Computed values

## tetragonal Sn2Pb2TeSSe2 (space group No. 123), +1.5% biaxial strain parallel to (100)
DFT (r2SCAN) results
remark: doubtful
shortest Pb–neighbor distance in the first coordination shell: 2.865 Å

## rhombohedral Zn3HgCdS5 (space group No. 160)
DFT (PBEsol) results
mean atomic volume: 21 Å³/atom

## MnFe7 (space group P2/m), +2% biaxial strain in the (001) plane
DFT-LDA results
D(E) averaged from about 0.2 eV below to about 0.2 eV above EF: 1.099 states/eV per atom
spin polarisation in the vicinity of the Fermi level: 42.74 %
max. atomic spin moment ms: 2.245 μB

## orthorhombic ordered Sn0.25Si0.75C (space group No. 38), +0.8% [100] uniaxial strain
GFN1-xTB (tight binding) results
remark: without LO-TO splitting
highest-frequency Γ mode without LO–TO splitting: 811 cm⁻¹

## BaSrZrNbO6 (space group F-43m)
SCAN results
remark: doubtful: it includes the strain energy of another functional's geometry
formation energy: -3.3 eV atom⁻¹

## CuZr (space group Pm-3m), -2% biaxial strain in the (111) plane
EAM (force field) results
mean atomic volume: 16 Å³/atom

## indium(III) antimonide-I
MACE-MPA-0 (machine-learned potential) results
mean atomic volume: 36 Å³/atom
experiment: volume 34.12 Å³/atom (diffraction)

## tetragonal PbSi4C5 (space group No. 82)
GFN1-xTB (tight binding) results
CBM effective mass: 0.41 mₑ

## cementite-type Pd3P, +0.8% [010] uniaxial strain
PET-OMAD-S (machine-learned potential) results
total energy per atom referenced to zero strain: 0.420 meV atom⁻¹
stress along the uniaxial loading direction (positive for tension): 1.148 GPa

## CuPt-ordered Ga2PAs (space group R3m), -1.5% biaxial strain in the (11-20) plane
r2SCAN+D3(BJ) results
calculated VBM–CBM gap: 1.4 eV
experiment: unstrained Ga2PAs (alloy, F-43m): band gap 2.0 eV (300 K)

## hexagonal Mg3YSi2 (space group No. 191), under an applied pressure of 0.5 GPa
DFT (PBEsol) results
unit-cell edge length a: 5.694 Å
cell length c: 4.276 Å
density: 3.014 g/cm3
⟨dNN⟩: 2.795 Å
shortest Mg–neighbor distance in the first coordination shell: 2.697 Å
d_max from Mg to its first coordination shell: 2.847 Å

## hexagonal ordered W0.5Mo0.5S2 (space group No. 187), +1% [0001] uniaxial strain
HSE06@PBE results
calculated VBM–CBM gap: 1.5 eV
experiment: unstrained W0.5Mo0.5S2 (alloy, P63/mmc): band gap 1.4 eV (photoluminescence at ambient conditions)

## orthorhombic AlNi3Fe3Sb (space group No. 38), +1.5% equibiaxial strain in (001), other strain components zero
DFT (PBE) results
D(E) averaged from about 0.2 eV below to about 0.2 eV above EF: 0.836 states/eV per atom
spin polarisation in the vicinity of the Fermi level: -33.42 %
max. atomic spin moment ms: 2.111 μB

## Re4Te7S (space group Cm)
DFT (PBE) results
remark: doubtful: it includes the strain energy of another functional's geometry
formation energy: 0.0 eV atom⁻¹

## orthorhombic FeAsI (space group No. 31)
DFT (PBE) results
remark: without LO-TO splitting
highest-frequency Γ mode without LO–TO splitting: 270 cm⁻¹

## GaInAlN3 (space group P4mm)
DFT (PBEsol) results
density: 6.438 g/cm3
⟨dNN⟩: 1.999 Å
unit-cell edge length a: 2.935 Å
cell length c: 15.19 Å
mean distance between the gallium site and the 6 closest atoms: 2.225 Å